Simulation summary

chalcopyrite zinc germanium arsenide in I-42d, +2.4% (110) biaxial strain / DFT-HSE06 / volume 23.6 Å³ per atom; vs expt.: unstrained ZnGeAs2 (I-42d): volume 22.40 Å³/atom (diffraction)